First-principles data

Calculations on In2AlAs3 in I-4m2 with PBE (remark: doubtful: the gap is so narrow that the bands may be crossed or inverted) yield a calculated lowest direct band-gap energy E_dir of 0.105 eV.
With PET-OMat-S (machine-learned potential), we obtain for AlBNP in Pmc2₁, orthorhombic a volume of 12 Å3/atom.
With WC, we obtain for a thin (110)-oriented layer of LaSe (about 8 Å thick, with Lu for the outermost La) a workfunction of 3.4 eV.
Calculations on a thin (110)-oriented layer of CdTe (about 12 Å thick) with HSE06@PBE yield a CBM depth below vacuum of 3.8 eV.
Calculations on a germanium-for-phosphorus substitution in ordered InAs₀.₇₅P₀.₂₅ in P4̄3m, cubic (1 in 4) with PBE yield a calculated energy gap between occupied and unoccupied states of 0.000 eV.
With WC, we obtain for the (0 0 1) facet of α-cristobalite O₂Si (8.9 Å film) a CBM depth below vacuum of 3.9 eV. As measured, O2Si (amorphous) has an electron affinity of 0.9 eV (298 K).
Calculations on ordered ZnS₀.₄Te₀.₆ in R3m, rhombohedral with r²SCAN yield a ΔEf of -0.7 eV/atom.
Calculations on a sheet of HfZrSnSe6 in P312 (1 layer) with PBE+D3(BJ) yield a cleavage energy of 0.4 J/m^2.
Calculations on Al₂As₄GaIn₃P₂ in P1, triclinic with PBE (remark: doubtful: it includes the strain energy of another functional's geometry) yield a mixing enthalpy with respect to Cm In₂AlPAs₂ and Cm Ga₂AlPAs₂ of 5.620 meV atom⁻¹.
With PBEsol, we obtain for the (0 1 0) facet of Nb₂O₅ in Pmmn, orthorhombic (6.4 Å film) a valence band maximum below the vacuum level of 5.8 eV. In experiments on Nb2O5 (phase not stated), the ionisation energy is 7.79 eV.
With PBE, we obtain for a titanium-for-thallium substitution (next to 1 As and 3 P) in AlAsPTl in R3m, rhombohedral (1 in 8) a total magnetic moment per cell of 0.926 Bohr magnetons and a largest local magnetic moment (spin contribution) of 0.499 Bohr magnetons.
With r²SCAN, we obtain for the (112̄0) facet of ordered Zn₀.₅Hg₀.₅S₀.₅Te₀.₅ in P3m1, trigonal (4.3 Å film) a valence band maximum below the vacuum level of 6.0 eV.
Calculations on the (112̄0) facet of Bi₂SnZn in R3m, rhombohedral (4.6 Å film) with PET-OMat-S (machine-learned potential) yield a surface energy per unit area of 0.3 J/m^2.
Calculations on a thin (100)-oriented layer of ordered Ga₀.₅Al₀.₅N (about 10 Å thick ({11-20} on the underlying hexagonal axes)) with PBE yield a calculated lowest direct band-gap energy E_dir of 2.308 eV.
With PBEsol, we obtain for the (112̄0) facet of CaO₃Zr in P3m1, trigonal (3.5 Å film) a CBM depth below vacuum of 1.8 eV.
Calculations on double perovskite CoO₆ReSr₂ with BLYP yield a largest local magnetic moment (spin contribution) of 2.316 Bohr magnetons.
With PBE+D3(BJ), we obtain for a sulfur-for-iodine substitution (site 1 of 3) in I₆Pb₂Sn in P3̄m1, trigonal (1 in 24) a lattice parameter along the a axis of 4.472 angstrom, a c lattice constant of 20.97 angstrom, a ⟨dNN⟩ (dopant site, 3-fold coordination) of 2.781 angstrom and a volume change per atom of -2.240 %.
Calculations on an indium-for-silicon substitution in kalsilite AlKO₄Si in P31c, trigonal (1 in 6) with revTPSS (remark: doubtful: it includes the strain energy of another functional's geometry) yield a substitution energy E_sub of 8.1 eV.
With PBE, we obtain for a neutral lithium-on-phosphorus antisite in BaLi₄P₂ in I4₁/amd, tetragonal (28-atom cell, from the pure elements) (remark: doubtful: it includes the strain energy of another functional's geometry) a defect formation energy of 4.1 eV.
Calculations on a two-dimensional crystal of orthorhombic GeSe (1 layer) with PBE0@PBE yield a calculated lowest direct band-gap energy E_dir of 2.246 eV. In experiments on GeSe (Pnma), the smallest direct gap is 1.52 eV (nanostructure, 4 layers, diffuse reflectance).
Calculations on a neutral tungsten-on-selenium antisite in ordered W₀.₅Mo₀.₅Se₀.₅Te₁.₅ in P3m1, trigonal (24-atom cell, from the pure elements) with rev-vdW-DF2 yield a defect formation energy of 5.3 eV.
Calculations on a neutral Co-on-P antisite in CaCo2P2 in I4/mmm (25-atom cell) with PBE yield a D(E) averaged from about 0.4 eV below to about 0.4 eV above EF of 0.752 states/eV per atom, a spin polarization near the Fermi level of 2.15 %, a total magnetic moment per cell of 4.702 Bohr magnetons and a largest local magnetic moment (spin contribution) of 0.786 Bohr magnetons.
Calculations on a thin (101)-oriented layer of HfO₂ (about 9 Å thick) with TPSS yield a valence band maximum below the vacuum level of 6.7 eV.
Calculations on Al₂CoNi in P2₁, monoclinic with PW91 yield a D(E) averaged from about 0.2 eV below to about 0.2 eV above EF of 0.761 states/eV per atom.
Calculations on a neutral O vacancy (5-fold site) in Ba2LaCu3O6 in P4/mmm (24-atom cell, from the pure elements) with AM05 (remark: doubtful: it includes the strain energy of another functional's geometry) yield a defect formation energy of 4.4 eV.
With revPBE, we obtain for α-WB in I41/amd a D(E) averaged from about 0.4 eV below to about 0.4 eV above EF of 0.322 states/eV per atom.
Calculations on ordered Mg₀.₂₅Zn₀.₇₅S₀.₇₅Te₀.₂₅ in Amm2, orthorhombic with PBE yield a longitudinal acoustic velocity (polycrystalline average) of 4.796 km s⁻¹, an aggregate shear-wave velocity VS of 2.535 km s⁻¹ and a Debye temperature ΘD from the average sound velocity of 296.0 K.
With PBEsol, we obtain for a thin (101̄0)-oriented layer of FeSe (about 10 Å thick, with S for the outermost Se) a workfunction of 5.2 eV.
With PBE+D3(BJ), we obtain for ordered TaSe₁.₅S₀.₅ in P3m1, trigonal a lattice parameter along the a axis of 3.409 angstrom and a c lattice constant of 12.13 angstrom.
With PBEsol, we obtain for the (0 0 1) facet of CoFe₂Pd in Cmcm, orthorhombic (6.1 Å film) a mean distance to the closest neighbouring atom of 2.446 angstrom, a height difference between the highest and lowest nuclei in the film of 4.155 angstrom and a minimum interatomic distance of 2.337 angstrom.
Calculations on an arsenic-for-tin substitution in ordered Sn₀.₁₂₅Ge₀.₆₂₅Si₀.₂₅ in P3m1, trigonal (1 in 4) with rev-vdW-DF2 yield a D(E) averaged from about 0.4 eV below to about 0.4 eV above EF of 0.172 states/eV per atom.
With PBEsol, we obtain for Cl substituting for N (next to 6 Ti) in Ti3CrN4 in Pm-3m (25% Cl) a D(E) averaged from about 0.4 eV below to about 0.4 eV above EF of 0.551 states/eV per atom, a spin polarization near the Fermi level of 9.22 %, a total magnetic moment per cell of 3.017 Bohr magnetons and a largest local magnetic moment (spin contribution) of 2.469 Bohr magnetons.